Calculated properties

DD-r²SCANH with spin-orbit coupling predicts that TlVO2(TeO3) (Pna21) has a computed bandgap of 4.0 eV.
Measurements on TiSn2O4 (P42/mbc) find an optical gap of 1.5 eV (roughly, the onset of the photovoltage, at an unstated temperature, by surface photovoltage spectroscopy, on a powder). hybrid DFT (HSE06) predicts that TiSn2O4 (P42/mbc) has a computed bandgap of 1.9 eV.